Calculated properties

YbPtSb (F-43m) was studied in DFT-r2SCAN, where its elastic constant C11 equals 151.0 GPa and its elastic constant C12 equals 67.21 GPa.
Within DFT-PBEsol, Fe3CoPd2 (P2/m) is found to have a density of states within about 0.4 eV of the Fermi level of 0.710 states/eV per atom, a spin polarisation near the Fermi level of -46.00 % and a largest spin moment on one atom of 2.821 μB.
Within DFT-r2SCAN, BeGa2Te4 (I-4) is found to have an electron effective mass of 0.50 m_e.
Within DFT-PBEsol, MoIr2Ga (P4/mmm) is found to have a volume of 14.2 Å³/atom.
Within DFT-HSE06, ordered YSn0.5Ge0.5 (C2/m) (4/4 superlattice) is found to have a volume of 25.0 Å³/atom.
Within DFT-HSE06, ScGaNb2O8 (P2) (1 + 1 superlattice) is found to have a formation energy of -2.87 eV/atom.
A-type neodymium oxide was studied in DFT-r2SCAN (remark: doubtful: the cell isn't fully relaxed), where its largest spin moment on one atom equals 2.661 μB. Experimentally, it has an ordered moment of 1.87 μB (trigonal A-type, ceramic, for Nd, 0.28 K, neutron powder diffraction).
CaPdAlGe (R3m) was studied in DFT-r2SCAN, where its formation energy equals -0.66 eV/atom.
CuRu4 (C2/m) was studied in PET-OMAD-S (machine-learned potential), where its volume equals 13.1 Å³/atom.
YScTa2Ir4Sb4 (P2_1) (2/2 superlattice) was studied in PBE0, where its theoretical band gap equals 2.20 eV.
Within PET-OMat-S (machine-learned potential), ScCu2Ag2Sn (P-4m2) (2/2 superlattice) (remark: doubtful: it relaxed to a cell whose proportions differ from the given one's by over 8%) is found to have a volume of 17.6 Å³/atom.
Within HSE12s, YInCO (P6_3mc) is found to have a theoretical band gap of 2.00 eV.